DFT results

[SevenNet-l3i5 (machine-learned potential)] ordered LiTa0.5Nb0.5O3 [R-3] (remark: without LO-TO splitting): highest zone-center phonon = 863 cm⁻¹
[rigid-ion Morse (force field)] rutile SnO2, uniaxial [001] strain of -3% (remark: without LO-TO splitting): highest zone-center phonon = 865 cm⁻¹; vs lab value: unstrained SnO2 (rutile, P42/mnm): highest zone-centre phonon 779.2 cm⁻¹ (powder, Raman)
[DFT-PBEsol] ordered W0.5Mo0.5S2, 2D form, constrained to the WMoSe4 lattice (remark: without LO-TO splitting): highest zone-center phonon = 438 cm⁻¹
[DFT-PBE] ordered AgCl0.5Br0.5 [R-3m], +3% (0001) biaxial strain (remark: without LO-TO splitting): highest zone-center phonon = 147 cm⁻¹
[PET-OMAD-S (machine-learned potential)] wurtzite InSb [P63mc] (remark: without LO-TO splitting): highest zone-center phonon = 174 cm⁻¹; vs lab value: InSb (zinc blende, F-43m): highest zone-centre phonon 180 cm⁻¹ (Raman spectroscopy)
[SevenNet-0+D3(BJ) (machine-learned potential)] PtSnHfSe6 [P3m1] (remark: without LO-TO splitting): highest zone-center phonon = 208 cm⁻¹
[DFT (LDA)] ordered Hg0.5Cd0.5S0.75Se0.25 [P3m1] (remark: without LO-TO splitting): highest zone-center phonon = 290 cm⁻¹
[PET-OMat-S (machine-learned potential)] MnCrTe2 [Pnnm] (remark: without LO-TO splitting): highest zone-center phonon = 188 cm⁻¹
[MACE-MPA-0 (machine-learned potential)] CdHgPCl [Pmm2], +2.4% biaxial strain in the (010) plane (remark: without LO-TO splitting): highest zone-center phonon = 370 cm⁻¹
[PBE+rVV10L] hexagonal close-packed Ag (remark: without LO-TO splitting): highest zone-center phonon = 167 cm⁻¹
[DFT-PBEsol] TaTiAl2 [I4/mmm] (remark: without LO-TO splitting): highest zone-center phonon = 324 cm⁻¹
[DFT-PBE] zinc-blende ScN [F-43m] (remark: without LO-TO splitting): highest zone-center phonon = 483 cm⁻¹; vs lab value: ScN (Fm-3m): highest zone-centre phonon 340.7 cm⁻¹ (film, spectroscopic ellipsometry)
[DFT-PBE] rhombohedral CsGeBr3 [R3m], +2% (0001) biaxial strain (remark: without LO-TO splitting): highest zone-center phonon = 174 cm⁻¹; vs lab value: unstrained CsGeBr3 (R3m): highest zone-centre phonon 160 cm⁻¹ (powder, unpolarised Raman)
[SevenNet-0+D3(BJ) (machine-learned potential)] MgBaSe2O7 [Ama2] (remark: without LO-TO splitting): highest zone-center phonon = 820 cm⁻¹
[PET-OMat-S (machine-learned potential)] cubic Laves phase Pt2Sr (remark: without LO-TO splitting): highest zone-center phonon = 180 cm⁻¹
[DFT-PBEsol] HfSrSb2Te2 [P4mm], -0.75% (100) biaxial strain (remark: without LO-TO splitting): highest zone-center phonon = 156 cm⁻¹
[DFT-PBEsol] CdS [P63mc] (remark: without LO-TO splitting): highest zone-center phonon = 296 cm⁻¹; vs lab value: CdS (F-43m): highest zone-centre phonon 246 cm⁻¹ (film, 4.1 nm, 100 K, in situ resonant Raman)
[AM05] CaCl2 [Fm-3m], +3% (001) biaxial strain (remark: without LO-TO splitting): highest zone-center phonon = 194 cm⁻¹
[MACE-MPA-0 (machine-learned potential)] Co6TiCdC2 [P4/mmm] (remark: without LO-TO splitting): highest zone-center phonon = 610 cm⁻¹
[DFT-PBE] La2O2Se [P-3m1], -2% (0001) biaxial strain (remark: without LO-TO splitting): highest zone-center phonon = 372 cm⁻¹
[MACE-MPA-0 (machine-learned potential)] ordered Sc0.4Ga0.4Al0.2N [R3m] (remark: without LO-TO splitting): highest zone-center phonon = 684 cm⁻¹
[DFT-PBEsol] ordered Mg0.5Zn0.5S0.5Se0.5 [P3m1] (remark: without LO-TO splitting): highest zone-center phonon = 349 cm⁻¹
[PET-MAD-S 1.6 (machine-learned potential)] Zr2MoN3 [P-3m1] (remark: without LO-TO splitting): highest zone-center phonon = 560 cm⁻¹
[MACE-MPA-0 (machine-learned potential)] NbHfO4 [Pmmn] (remark: without LO-TO splitting): highest zone-center phonon = 669 cm⁻¹
[SevenNet-0 (machine-learned potential)] MgYAuPb [F-43m], +1% biaxial strain in the (001) plane (remark: without LO-TO splitting): highest zone-center phonon = 177 cm⁻¹
[PET-MAD-S 1.6 (machine-learned potential)] RuCu3Al8 [C222] (remark: without LO-TO splitting): highest zone-center phonon = 365 cm⁻¹
[PET-OMAD-S (machine-learned potential)] Mg3Na2Te4 [P-43m] (remark: without LO-TO splitting): highest zone-center phonon = 272 cm⁻¹
[SevenNet-0 (machine-learned potential)] CrZr4C2N3 [I4/mmm] (remark: without LO-TO splitting): highest zone-center phonon = 659 cm⁻¹
[SevenNet-0 (machine-learned potential)] CoTiSi [P-62m], +0.5% (0001) biaxial strain (remark: without LO-TO splitting): highest zone-center phonon = 394 cm⁻¹
[DFT-PBEsol] BaNa2NCl [P4/mmm] (remark: without LO-TO splitting): highest zone-center phonon = 385 cm⁻¹
[PET-OMAD-S (machine-learned potential)] B2 ScRu [Pm-3m], +1% biaxial strain in the (111) plane (remark: without LO-TO splitting): highest zone-center phonon = 218 cm⁻¹
[PET-OMat-S (machine-learned potential)] Ga5C3N [P63mc] (remark: without LO-TO splitting): highest zone-center phonon = 662 cm⁻¹